We ran PBEsol on Rh2Ga2Sn (space group P-3m1) and found that its atomic volume is 16.8 Å³/atom.
When Cs4BeSb2 (space group R-3m) is calculated with LDA, the theoretical lowest direct band-gap energy E_dir is 1.389 eV.
When SrPb2Bi (space group P4/mmm) is calculated with HSE06, the average Fermi velocity is 6.723 10⁵ m/s.
We ran r²SCAN on InAsS (space group P21/m) and found that its E_f is -0.46 eV atom⁻¹.
When AuRhIn2 (space group P4/mmm) is calculated with SevenNet-0 (machine-learned potential), the B_0 is 114 GPa.
When HgZn2CdTe4 (space group Pm) is calculated with PET-OMAD-S (machine-learned potential), the atomic volume is 31.0 Å³/atom.
When YBi3S4Se2 (space group Pm) is calculated with HSE06+D3(BJ), the E_f is -0.92 eV atom⁻¹.
When Mo2NbSi2 (space group P4/mbm) is calculated with r²SCAN+SOC, the E_f is -0.37 eV atom⁻¹.
We ran PET-MAD-S 1.6 (machine-learned potential) on CsAg2Bi (space group Pmmn) (on the lattice of CsNa2Bi) and found that its highest Γ-point phonon frequency of the simulation cell is 130.6 cm⁻¹.
When Bi3S3O2 (space group I4/mmm) is calculated with LDA, the theoretical VBM–CBM gap is 0.27 eV.
When K2TlTaSe4 (space group I-42m) (-3.6% biaxial strain in the (001) plane) is calculated with TASK, the theoretical lowest direct band-gap energy E_dir is 2.922 eV.
When Fr6H2BrCl3 (space group Cm) ((100) in-plane biaxial strain of +3%) is calculated with r²SCAN, the first-shell Cl bond distance (max.) is 3.611 Å and the strain perpendicular to the (100) plane is -3.570 %.
When Ga3AlN4 (space group P-43m) (+1.6% uniaxial strain along [001]) is calculated with DD-RSH-CAM, the theoretical VBM–CBM gap is 4.01 eV. Measurements on Ga3AlN4 (alloy, P63mc) find a band gap of 3.95 eV (film, 106 nm, 300 K, spectroscopic ellipsometry).
We ran HSE06 on FeCr2SnO6 (space group R3) and found that its highest spin moment of any atom is 3.713 μB.
We ran PBEsol on CaCu2In (space group Fm-3m) (remark: doubtful: two programs disagree under PBEsol) and found that its speed of sound (shear waves, polycrystal) is 1.874 km s⁻¹ and its θ_D from the mean sound velocity is 240.1 K.
When InB6P7 (space group Imm2) is calculated with r²SCAN, the theoretical density is 3.573 g/cc, the average nearest-neighbor distance is 2.011 Å, the cell length a is 3.266 Å, the length of lattice vector b is 23.96 Å, the lattice constant c is 4.709 Å and the average nearest-neighbor distance at the 4-coordinate B site is 1.996 Å.
We ran HSE06 on Hf2Nb2Zn (space group I4/mmm) and found that its theoretical VBM–CBM gap is 0.00 eV.
We ran HSE06 on chalcopyrite AgInTe2 (+2.25% [110] uniaxial strain) and found that its cell length a is 6.608 Å, its lattice constant c is 12.63 Å, its theoretical density is 5.756 g/cc, its average nearest-neighbor distance is 2.813 Å, its minimum first-shell distance around Ag is 2.817 Å and its first-shell Ag bond distance (max.) is 2.830 Å. As measured, unstrained AgInTe2 (I-42d) has a = 6.44, c = 12.634 Å (experiment). As measured, unstrained AgInTe2 (chalcopyrite, I-42d) has a density of 6.05 g/cm³ (298 K).
When AgNiIn3 (space group P3m1) is calculated with PBEsol, the intrinsic resistivity at 300 K is 10.7 uOhm cm.
We ran LDA on Fe8Ga (space group I4/mmm) and found that its magnetic moment is 1.89 μB per atom.
We ran B3LYP on Mg3Cd2HgTe6 (space group P3m1) and found that its theoretical VBM–CBM gap is 1.72 eV.
When FeCo2Sb (space group I4/mmm) (-0.5% biaxial strain in the (001) plane) is calculated with PBEsol, the atomic volume is 12.6 Å³/atom.
We ran LDA on BeAg2I4 (space group I-42m) (remark: doubtful: it includes the strain energy of another functional's geometry) and found that its E_f is -0.59 eV atom⁻¹.
We ran rVV10 on Pt3Te4Se2 (space group R3) and found that its E_f is -0.34 eV atom⁻¹.
When V2Se (space group P4/nmm) is calculated with HSE03+SOC, the theoretical VBM–CBM gap is 0.00 eV.
We ran PBEsol on Mg4ZnO5 (space group R-3m) (at 3 GPa) and found that its lowest q = 0 optical phonon frequency ν_opt (minus sign if imaginary) is 116.7 cm⁻¹, its lattice thermal conductivity at 300 K, averaged over x, y and z is 15.76 W/m·K, its phonon thermal conductivity κ_ph in the plane normal to c at 300 K is 19.34 W/m·K, its lattice thermal conductivity κ_L along c at 300 K is 8.592 W/m·K and its average lattice thermal conductivity of the isotopically pure crystal at 300 K is 16.70 W/m·K.
When YTiAl (space group P4/nmm) (at the lattice parameters of YHfAl) is calculated with HSE06, the density of states within about 0.2 eV of the Fermi energy is 0.705 states/eV per atom.
We ran SCAN on ZrTaMoSi6 (space group P2) and found that its atomic volume is 14.6 Å³/atom.
We ran HSE06 on Mg2Cd2HgTe5 (space group R3m) and found that its cell length a is 4.619 Å, its lattice constant c is 56.35 Å, its theoretical density is 5.321 g/cc, its average nearest-neighbor distance is 2.817 Å, its minimum first-shell distance around Cd is 2.834 Å and its first-shell Cd bond distance (max.) is 2.849 Å.
We ran r²SCAN+D3(BJ) on TiSn2S3Se3 (space group P3m1) (remark: without LO-TO splitting) and found that its ω_max(Γ) is 345 cm⁻¹.
We ran HSE06 on Be2CdHgTe4 (space group I-4) and found that its lowest q = 0 optical phonon frequency ν_opt (minus sign if imaginary) is 43.11 cm⁻¹.
When PtSSe (space group P3m1) is calculated with LDA (remark: doubtful: it relaxed to a cell whose proportions differ from the given one's by over 8%), the atomic volume is 17.8 Å³/atom.